Simulation summary

PET-OMat-S (machine-learned potential) predicts that ZnB2CSi [Pmn21] (at 6 GPa) (remark: doubtful: it relaxed to a cell whose proportions differ from the given one's by over 8%) has a mean atomic volume of 11.7 Å^3/atom.
DFT (r2SCAN) gives ScRe5Sn2C2 [I4/mmm] an electronic density of states near the Fermi level (within about 0.2 eV) of 0.774 states/eV per atom.
DFT-PBEsol gives FeLi₃N₂ [Ibam] (under uniaxial strain of -1.2% in the [010] direction) a net spin moment of 0.11 Bohr magnetons per atom.
PBE+D3(BJ) gives Cd₂SSe [P3m1] a mean atomic volume of 26.5 Å^3/atom.
DFT (r2SCAN) predicts that novgorodovaite (CaCH₂O₃Cl) (remark: doubtful) has a hole effective mass m_h* harmonically averaged over directions of 3.078 m₀.
DFT-PBEsol gives GaAlP2 [P3m1] a mean atomic volume of 20.3 Å^3/atom.
LAK predicts that Ba2CaOsO6 [Fm-3m] (at 3 GPa) has a net spin moment of 0.00 Bohr magnetons per atom.
When SnS0.75Se0.25 (alloy, orthorhombic, Pnma) is measured, the smallest direct gap is 1.2 eV (film, UV-Vis transmission). DFT-PBE gives Sn₄S₃Se [C2/m] a theoretical band-gap energy of 0.00 eV.
rev-vdW-DF2 gives Al₂GaAs₃ [Imm2] a CBM effective mass of 0.09 m₀.
When CdSe0.25S0.75 (alloy, P63mc) is measured, the refractive index is 2.32 (film, transmission). DFT-PBEsol predicts that Cd4S3Se [P3m1] (remark: doubtful) has a ⟨ε_∞⟩ of 6.935 and a static refractive index n(0) averaged over directions of 2.633.
When unstrained FeNi (alloy, Fm-3m) is measured, the ordered moment is 2.6 μB (for Fe, neutron diffuse scattering). DFT-PBEsol gives FeNi [P4mm] ((001) plane strained biaxially by -1.5%) an electronic density of states near the Fermi level (within about 0.2 eV) of 0.755 states/eV per atom, a spin polarization near the Fermi level of -43.14 % and a largest single-site spin moment (m_max) of 2.652 μB.
rev-vdW-DF2 predicts that MoHfS₂Te₂ [P3m1] has a theoretical band-gap energy of 0.00 eV.
DFT (LDA) predicts that NbZrS₃Te [P3m1] (using the ZrReS₃Te cell parameters) has an electronic density of states near the Fermi level (within about 0.2 eV) of 0.777 states/eV per atom.
PET-MAD-S 1.6+D3(BJ) (machine-learned potential) predicts that BiAuCl₄ [Cmmm] has a formation energy from the elements of -0.76 eV atom⁻¹.
DFT-PBEsol gives SnSi₃O₈ [R3m] (using the GeSi₃O₈ cell parameters) a theoretical band-gap energy of 3.97 eV.
SevenNet-l3i5 (machine-learned potential) predicts that NbAlO₄ [Cmmm] has a lowest zone-center optical phonon frequency (negative if imaginary) of -90.62 cm-1.